PET-MAD-S 1.6 (machine-learned potential) gives C3NVZr3 (R3m) a shear modulus (VRH average) of 165.2 GPa, a modulus of elasticity (Hill average) of 397.5 GPa, a ν_VRH of 0.203, a polycrystalline longitudinal sound velocity of 8.201 km s⁻¹, a vt (polycrystal) of 5.004 km s⁻¹ and a Debye temperature from elastic wave velocities of 722.9 K.
MACE-MPA-0 (machine-learned potential) predicts that TiGeO4 (I-4) (on the lattice of SiGeO4) has a shear modulus (VRH average) of 9.15 GPa, a modulus of elasticity (Hill average) of 24.77 GPa, an elastic stiffness constant C11 of 51.16 GPa, an elastic stiffness constant C12 of 3.78 GPa, an elastic stiffness constant C13 of 27.13 GPa and an elastic stiffness constant C33 of 40.34 GPa.
r2SCAN predicts that orthorhombic N4Zr3 has a shear modulus (VRH average) of 96.86 GPa, a modulus of elasticity (Hill average) of 251.2 GPa, a ν_VRH of 0.297, a polycrystalline longitudinal sound velocity of 7.298 km s⁻¹ and a vt (polycrystal) of 3.922 km s⁻¹. Measurements on N4Zr3 (Pnma) find a Young's modulus of 171.5 GPa (film, mean of five paired hardness and modulus readings).
MACE-MPA-0 (machine-learned potential) gives ordered CdS0.2Se0.2Te0.6 (R3m) a shear modulus (VRH average) of 12.85 GPa, a modulus of elasticity (Hill average) of 34.54 GPa, an elastic stiffness constant C11 of 58.15 GPa, an elastic stiffness constant C12 of 27.46 GPa, an elastic stiffness constant C13 of 23.63 GPa and an elastic stiffness constant C33 of 65.24 GPa.
MACE-MPA-0 (machine-learned potential) gives Cl3CuNa2 (I4/mmm) a shear modulus (VRH average) of 12.51 GPa, a modulus of elasticity (Hill average) of 32.23 GPa, an elastic stiffness constant C11 of 37.64 GPa, an elastic stiffness constant C12 of 12.89 GPa, an elastic stiffness constant C13 of 20.55 GPa and an elastic stiffness constant C33 of 52.20 GPa.
PET-OMAD-S (machine-learned potential) predicts that ordered NbMo0.5W0.5Se5 (P-4m2) has a shear modulus (VRH average) of 16.28 GPa, a modulus of elasticity (Hill average) of 43.49 GPa, an elastic stiffness constant C11 of 73.53 GPa, an elastic stiffness constant C12 of 30.96 GPa, an elastic stiffness constant C13 of 29.62 GPa and an elastic stiffness constant C33 of 69.60 GPa.
MACE-MPA-0 (machine-learned potential) gives Ca3O4Zn (Amm2) a shear modulus (VRH average) of 15.38 GPa, a modulus of elasticity (Hill average) of 42.80 GPa, a ν_VRH of 0.392, a polycrystalline longitudinal sound velocity of 5.365 km s⁻¹, a vt (polycrystal) of 2.264 km s⁻¹ and a Debye temperature from elastic wave velocities of 294.8 K.
PET-MAD-S 1.6 (machine-learned potential) gives LaNbP2 (R-3m) a shear modulus (VRH average) of 59.59 GPa, a modulus of elasticity (Hill average) of 149.8 GPa, an elastic stiffness constant C11 of 175.6 GPa, an elastic stiffness constant C12 of 52.27 GPa, an elastic stiffness constant C13 of 76.76 GPa and an elastic stiffness constant C33 of 162.7 GPa.